Computed values

LDA gives trigonal Al3Cu2 [P-3m1, trigonal] a mean density of states in a window of roughly ±0.4 eV centred on EF of 0.275 states/eV per atom.
PBEsol gives Sc4CSeS2 [Cmmm] a mean density of states in a window of roughly ±0.4 eV centred on EF of 0.324 states/eV per atom, an arithmetic mean of the Voigt and Reuss shear moduli of 79.26 GPa, a Young's modulus (Voigt–Reuss–Hill average) of 193.0 GPa, a maximum zone-centre vibrational frequency of the computational cell of 470.6 cm⁻¹, a ΔE_mix vs. Cmmm Sc4CSe3 and Cmmm Sc4CS3 of -31.98 meV per atom and a Poisson's ratio (Hill) of 0.218.
r2SCAN+SOC predicts that the (010) surface of HfZr3N2 [Amm2] (7.6 Å film) has a mean density of states in a window of roughly ±0.2 eV centred on EF of 0.590 states/eV per atom.
PBEsol gives Ti4Cu5Ag7 [P-43m] a volume per atom of 14.8 Å³/atom.
HSE06+D3 gives an isolated sheet of monoclinic Pt2SnO6 [C2/m, monoclinic] (2 monolayers) an electron affinity (EA) of 4.91 eV.
HSE06 predicts that ZnGeO3 ilmenite has a theoretical largest spacing between adjacent energy levels near the Fermi level of 4.424 eV and a theoretical E_LUMO − E_HOMO of 4.424 eV.
rev-vdW-DF2 predicts that Cu4O3 [I41/amd] has a mean density of states in a window of roughly ±0.4 eV centred on EF of 0.449 states/eV per atom, a spin polarization ratio near the Fermi energy of 5.11 % and a maximum site-projected spin moment of 0.249 Bohr magnetons. When Cu4O3 (I41/amd) is measured, the ordered moment is 0.46 μB (single crystal, for Cu, single-crystal neutron diffraction).
HSE06 gives a thin film exposing the (100) face of NiTiBaAs2 (thickness ≈ 12 Å, Hf substituted for the outermost Ti) (remark: doubtful) a theoretical minimum vertical band gap of 0.637 eV.